Calculated properties

Q: What does r2SCAN meta-GGA give for trigonal Fe2Al2SiTe2 [P-3m1]?
A: The theoretical electronic band gap is 0.00 eV.

Q: What does HSE06 hybrid DFT give for cubic Bi2Nb3Te5 [I-43m]?
A: The theoretical electronic band gap is 0.93 eV.

Task: estimate the HSE06 hybrid DFT result for Ca2Pb [Pnma].
Answer: theoretical electronic band gap 0.43 eV
Measurements on it find a band gap of 0.46 eV (temperature dependence of resistivity).

Task: estimate the r2SCAN meta-GGA result for cubic TiTaW2 [Fm-3m].
Answer: theoretical electronic band gap 0.00 eV

Task: estimate the HSE06 hybrid DFT result for Cs2Cd2ZnSnSb4 [C222].
Answer: theoretical electronic band gap 0.46 eV

Task: estimate the r2SCAN meta-GGA result for V6FeSi [Pm-3].
Answer: theoretical electronic band gap 0.00 eV

Task: estimate the r2SCAN meta-GGA result for tetragonal ScMgAu2 [P4/mmm].
Answer: theoretical electronic band gap 0.00 eV

Task: estimate the r2SCAN meta-GGA result for CsPO3 [P-421c].
Answer: theoretical electronic band gap 6.05 eV

Q: What does r2SCAN meta-GGA give for hexagonal Zr4Mo3Tc5 [P-6m2]?
A: The theoretical electronic band gap is 0.00 eV.

Task: estimate the G0W0 with spin-orbit coupling result for hexagonal Mg2InSbTe2 [P6_3mc].
Answer: theoretical electronic band gap 1.38 eV

Q: What does HSE06 hybrid DFT give for monoclinic Ba2ErCl7 [P2_1/c] (remark: 4f levels left out)?
A: The theoretical electronic band gap is 6.32 eV.

Task: estimate the HSE06 hybrid DFT result for orthorhombic CsMgH3 [Pnma].
Answer: theoretical electronic band gap 4.59 eV

Q: What does HSE06 hybrid DFT give for rhombohedral CeThO4 [R-3m]?
A: The theoretical electronic band gap is 3.64 eV.

Q: What does r2SCAN meta-GGA give for rhombohedral LiPt2Ga4 [R-3m]?
A: The theoretical electronic band gap is 0.00 eV.

Q: What does r2SCAN+rVV10 give for monoclinic Li3Ti4Pd2Pt2In3Sn [Cm]?
A: The theoretical electronic band gap is 0.75 eV.

Task: estimate the HSE06 hybrid DFT result for monoclinic Rb2AlOHF5 [P2].
Answer: theoretical electronic band gap 7.18 eV

Task: estimate the r2SCAN meta-GGA result for tetragonal Ta2GeSiAs2 [P-4m2].
Answer: theoretical electronic band gap 0.00 eV

Task: estimate the HSE06 hybrid DFT result for monoclinic Rb3In10Sb7 [Cc].
Answer: theoretical electronic band gap 0.39 eV

Q: What does PBE0 give for cubic Ra2LuTaO6 [Fm-3m]?
A: The theoretical electronic band gap is 5.91 eV.

Task: estimate the r2SCANh result for SrBi4Ta2O11Te [Pmc21].
Answer: theoretical electronic band gap 1.09 eV

Task: estimate the r2SCAN meta-GGA result for trigonal NaLi7Zn4Se4S4 [P3m1].
Answer: theoretical electronic band gap 2.55 eV

Task: estimate the GGA-PBEsol result for rhombohedral TiTaRe2 [R-3m].
Answer: theoretical electronic band gap 0.00 eV

Q: What does HSE06 hybrid DFT give for B3N3H2 [P21/m]?
A: The theoretical electronic band gap is 5.54 eV.

Task: estimate the r2SCAN meta-GGA result for monoclinic Y2Ti3O9 [P2_1/c].
Answer: theoretical electronic band gap 2.78 eV

Task: estimate the HSE06 hybrid DFT result for monoclinic AlCrP2O2N4 [Cm].
Answer: theoretical electronic band gap 3.86 eV

Task: estimate the r2SCAN meta-GGA result for CoCuAl3 [C2/m].
Answer: theoretical electronic band gap 0.00 eV

Task: estimate the HSE06 hybrid DFT result for monoclinic Cu2Se [P2_1/c].
Answer: theoretical electronic band gap 0.60 eV
Experiment gives Cu2Se (phase not stated) a band gap of 1.4 eV (300 K, indirect).

Task: estimate the r2SCAN+rVV10 result for Ba3CeTe7 [Imm2].
Answer: theoretical electronic band gap 0.49 eV

Q: What does r2SCAN meta-GGA give for Pb2Pt2O7 [Fd-3m]?
A: The theoretical electronic band gap is 0.00 eV.

Task: estimate the r2SCAN+rVV10 result for In3S4 [Fd-3m].
Answer: theoretical electronic band gap 0.00 eV

Q: What does HSE06 hybrid DFT give for tetragonal LiBeN [P4/nmm]?
A: The theoretical electronic band gap is 4.29 eV.

Task: estimate the HSE06 hybrid DFT result for TiSe3 [P21/m].
Answer: theoretical electronic band gap 0.52 eV